Simulation summary

CdHgS2 in P3m1, no. 156, (2+2) SL
functional: DFT-PBE
mean atomic volume: 26.5 Å³/atom

In2AlGaO6 in P-3m1, no. 164, (2+2) SL
functional: DFT-PBEsol
mean atomic volume: 11.3 Å³/atom

NbWGeSi3 in Cm, no. 8
functional: PET-MAD-S 1.6 (machine-learned potential)
mean atomic volume: 14.3 Å³/atom

WS2 in P63/mmc
functional: optB88-vdW
mean atomic volume: 18.5 Å³/atom
measured: volume = 17.68 Å³/atom (diffraction)

GaAl2PAs2 in Imm2, no. 44
functional: DFT-PBE
mean atomic volume: 22.6 Å³/atom

rock-salt magnesium selenide
functional: DFT-PBEsol
mean atomic volume: 20.6 Å³/atom

cubic SrTiO3 in Pm-3m
functional: SevenNet-0 (machine-learned potential)
mean atomic volume: 12.3 Å³/atom
measured: volume = 11.85 Å³/atom (diffraction)

lanthanum scandate (LaScO3) in P63/mmc, no. 194
functional: DFT-PBE
mean atomic volume: 15.3 Å³/atom
measured: LaScO3 (Pnma): volume = 13.31 Å³/atom (diffraction)

BaAgBi in P63/mmc, no. 194
functional: optB88-vdW
mean atomic volume: 33.4 Å³/atom
measured: volume = 32.39 Å³/atom (diffraction)

HfTiSiGe in Pm, no. 6
functional: PET-MAD-S 1.6 (machine-learned potential)
mean atomic volume: 16.5 Å³/atom

Ti2TaNbCu2Ru2 in Pmm2, no. 25, (2+2) SL
functional: DFT-PBEsol
mean atomic volume: 14.6 Å³/atom

Cu2ZnSnSe2S2 in P-4, no. 81, (2+2) SL
functional: PW91
mean atomic volume: 22.3 Å³/atom

wurtzite indium antimonide
functional: PBE+D3(BJ)
mean atomic volume: 34.7 Å³/atom
measured: InSb (F-43m): volume = 33.98 Å³/atom (diffraction)

HgZnSSe in P3m1, no. 156
functional: DFT-PBEsol
mean atomic volume: 23.9 Å³/atom

HfSi2C3 in P63mc, no. 186
functional: DFT-PBE
mean atomic volume: 12.4 Å³/atom

Al2SbAs in P-4m2, no. 115, (1+1) SL
functional: PET-OMAD-S+D3(BJ) (machine-learned potential)
mean atomic volume: 25.1 Å³/atom

Co2Ni2Si3Ge in Pm
functional: MACE-MPA-0 (machine-learned potential)
mean atomic volume: 12.2 Å³/atom

fcc Ir in Fm-3m
functional: PET-OMAD-S (machine-learned potential)
mean atomic volume: 14.0 Å³/atom
measured: volume = 14.15 Å³/atom (diffraction)

SnSiC2 in P-4m2, no. 115
functional: WC
mean atomic volume: 12.9 Å³/atom

TiWAl2Co2 in Imm2, 1 + 1 superlattice
functional: DFT-PBE
mean atomic volume: 13.3 Å³/atom

M-type LuTaO4 in C2/c
functional: DFT-PBE
mean atomic volume: 12.0 Å³/atom
measured: LuTaO4 (P2/c): volume = 11.92 Å³/atom (diffraction)

Al2Ga2SbAs3 in P3m1, no. 156, (4+4) SL
functional: DFT-r2SCAN
mean atomic volume: 24.4 Å³/atom

InGaAlAs2Sb in Pmm2, no. 25, (1+1) SL
functional: DFT-PBE
mean atomic volume: 27.7 Å³/atom

AuCuPd in P2/c, no. 13, (2+2) SL
functional: DFT-PBEsol
mean atomic volume: 14.5 Å³/atom